DFT results

NaTiF4 (Pbcn, #60) was studied in r2SCAN+U, where its magnetization M equals 0.00 μB per atom.
Ba3RhI3 (I4132) was studied in r²SCAN, where its magnetization M equals 0.00 μB per atom.
Within PBE, Ho3Cu3Bi4 (I-43d) (remark: 4f moments left out) is found to have a magnetization M of 0.00 μB per atom.
KNaCu2Te2 (P-3m1, #164) was studied in r2SCAN+rVV10, where its magnetization M equals 0.00 μB per atom.
Within r²SCAN, LaCu3O4 (Pm-3n, #223) is found to have a magnetization M of 0.00 μB per atom.
ScTeI (Pmmn) was studied in r2SCAN+D4, where its magnetization M equals 0.00 μB per atom.
KInCr2O8 (R-3, #148) was studied in r²SCAN, where its magnetization M equals 0.00 μB per atom.
Within HSE06, Lu2GeO (P4/nmm, #129) is found to have a magnetization M of 0.00 μB per atom.
Within r2SCAN+rVV10, CoI2 (cobalt iodide) (R-3m, #166) is found to have a magnetization M of 0.00 μB per atom.
LaGa2Ge2 (P63/mmc, #194) was studied in PBE, where its magnetization M equals 0.00 μB per atom.
Within PBE, Y3Cu7S8 (P3m1) is found to have a magnetization M of 0.00 μB per atom.
GaCrF6 (R-3, #148) was studied in PBE, where its magnetization M equals 0.38 μB per atom.
Na6Sn2S7 (C2/c, #15) was studied in r²SCAN, where its magnetization M equals 0.00 μB per atom.
Cs5Co2F12 (P4/m, #83) was studied in r2SCAN+U (remark: the magnetic order is undecided), where its magnetization M equals 0.26 μB per atom.
Within r²SCAN, LiMgPdSn-type MnFeCoGa (remark: the magnetic order is undecided) is found to have a magnetization M of 0.00 μB per atom. Measurements on MnFeCoGa (F-43m) find a saturation moment per atom of 0.8 μB (5 K, SQUID magnetometry).
rocksalt barium telluride was studied in HSEsol, where its magnetization M equals 0.00 μB per atom.
AgGaTe2 (silver gallium telluride) (I-42d, #122) was studied in PBE, where its magnetization M equals 0.00 μB per atom.
Within HSEsol, ordered MgTe0.5S0.5 (I-42d, #122) is found to have a magnetization M of 0.00 μB per atom.
SrY2BeO5 (Ima2, #46) was studied in r²SCAN, where its magnetization M equals 0.00 μB per atom.
Within r²SCAN, AuCd (P63/mmc, #194) is found to have a magnetization M of 0.00 μB per atom.
Within r²SCAN, K2ZnP2 (Cmc21, #36) is found to have a magnetization M of 0.00 μB per atom.
Within r2SCAN+rVV10, perovskite strontium hafnium sulfide is found to have a magnetization M of 0.00 μB per atom.
Within PBE, CrBO3 (Pnma) is found to have a magnetization M of 0.00 μB per atom.
RbYZnO3 (R3m, #160) was studied in HSE06, where its magnetization M equals 0.00 μB per atom.
Tb2SnS5 (Pbam, #55) was studied in r²SCAN (remark: 4f moments left out), where its magnetization M equals 0.00 μB per atom.
Within r2SCAN+rVV10, ArTlTaCl6 (F-43m, #216) is found to have a magnetization M of 0.00 μB per atom.
Within r²SCAN, LuMg3 (Pm-3m, #221) is found to have a magnetization M of 0.00 μB per atom.
BaCoBeAs2 (I-4m2) was studied in PBE, where its magnetization M equals 0.00 μB per atom.
K2Be2O3 (I213, #199) was studied in HSE06, where its magnetization M equals 0.00 μB per atom.
Cs2AgGaF6 (R-3m, #166) was studied in r2SCAN+rVV10, where its magnetization M equals 0.00 μB per atom.
Within r²SCAN, CaAg2 (Imma, #74) is found to have a magnetization M of 0.00 μB per atom.
Pd5ZnP (P4/mmm) was studied in r²SCAN, where its magnetization M equals 0.00 μB per atom.